First-principles data

[DFT (LDA)] Ba2H2BrI in P4mm, tetragonal (remark: without LO-TO splitting): top zone-centre optical mode = 849 cm⁻¹
[PET-OMAD-S+D3(BJ) (machine-learned potential)] Ga6Se5S in P3m1, trigonal, uniaxial ε_[1-100] = +2.4%, ε_⊥ = 0 (remark: without LO-TO splitting): top zone-centre optical mode = 320 cm⁻¹
[DFT-PBEsol] VPdNi2Ge2 in P4mm, tetragonal, at 10 GPa (remark: without LO-TO splitting): top zone-centre optical mode = 328 cm⁻¹
[PET-MAD-S 1.6 (machine-learned potential)] LiCuGa2Se4 in I-4, tetragonal (remark: without LO-TO splitting): top zone-centre optical mode = 359 cm⁻¹
[DFT-r2SCAN] LiSb3O4Cl2 in Amm2, orthorhombic, under biaxial strain of +2% in the (100) plane (remark: without LO-TO splitting): top zone-centre optical mode = 573 cm⁻¹
[DFT-r2SCAN] VMo3Cu4Al4 in I4mm, tetragonal, at 4 GPa (remark: without LO-TO splitting): top zone-centre optical mode = 330 cm⁻¹
[PET-OMAD-S (machine-learned potential)] CaRhGe3 in I4mm (remark: without LO-TO splitting): top zone-centre optical mode = 260 cm⁻¹
[DFT-PBEsol] KLi2PO3S in Cm, monoclinic (remark: without LO-TO splitting): top zone-centre optical mode = 1046 cm⁻¹
[DFT-HSE06] PtPdAgSb in F-43m, cubic (remark: without LO-TO splitting): top zone-centre optical mode = 151 cm⁻¹
[DFT-PBEsol] La4Sc in R-3m, at 2 GPa (remark: without LO-TO splitting): top zone-centre optical mode = 156 cm⁻¹
[DFT-HSE06] CsAgCdO2 in C2/m, monoclinic (remark: without LO-TO splitting): top zone-centre optical mode = 522 cm⁻¹
[HISS] Y2CuAu in Fm-3m, cubic (remark: without LO-TO splitting): top zone-centre optical mode = 170 cm⁻¹
[PET-OMAD-S (machine-learned potential)] CaBe2N2 in I4/mcm, tetragonal (remark: without LO-TO splitting): top zone-centre optical mode = 1104 cm⁻¹
[DFT-PBEsol] Na2RbPS4 in I-42m, tetragonal (remark: without LO-TO splitting): top zone-centre optical mode = 531 cm⁻¹
[optB88-vdW] PtSeTe in P-3m1, trigonal (remark: without LO-TO splitting): top zone-centre optical mode = 199 cm⁻¹
[BEEF-vdW] 2H-SnS2, under biaxial strain of +1.6% in the (10-10) plane (remark: without LO-TO splitting): top zone-centre optical mode = 326 cm⁻¹; vs measured: unstrained SnS2 (P-3m1): highest zone-centre phonon 339 cm⁻¹ (single crystal, room-temperature far-infrared reflectivity)
[PET-OMAD-S (machine-learned potential)] Y5Mg in P-6m2, hexagonal (remark: without LO-TO splitting): top zone-centre optical mode = 193 cm⁻¹
[MACE-MPA-0 (machine-learned potential)] NbCu2 in P6/mmm, hexagonal (remark: without LO-TO splitting): top zone-centre optical mode = 226 cm⁻¹
[DFT-PBEsol] TiSi in P4/mmm, tetragonal, at the lattice parameters of TiAl (remark: without LO-TO splitting): top zone-centre optical mode = 270 cm⁻¹
[PET-OMat-S (machine-learned potential)] Rh10SnPb in C2/m, monoclinic, +1% uniaxial strain parallel to [100] (remark: without LO-TO splitting): top zone-centre optical mode = 212 cm⁻¹
[DFT-r2SCAN] Ti4NO in P2/m, monoclinic, at the lattice parameters of Ti4CO (remark: without LO-TO splitting): top zone-centre optical mode = 549 cm⁻¹
[SevenNet-0 (machine-learned potential)] CoIn2 in I4/mcm, tetragonal (remark: without LO-TO splitting): top zone-centre optical mode = 213 cm⁻¹
[DFT (LDA)] 1T-TaS2, +2.4% biaxial (0001) strain at constant perpendicular cell length (remark: without LO-TO splitting): top zone-centre optical mode = 371 cm⁻¹; vs measured: unstrained TaS2 (2H, P63/mmc): highest zone-centre phonon 400 cm⁻¹ (Raman spectroscopy)
[DFT-PBEsol] Hg3S2Se in Immm, orthorhombic, at the lattice parameters of Cd3S2Se (remark: without LO-TO splitting): top zone-centre optical mode = 228 cm⁻¹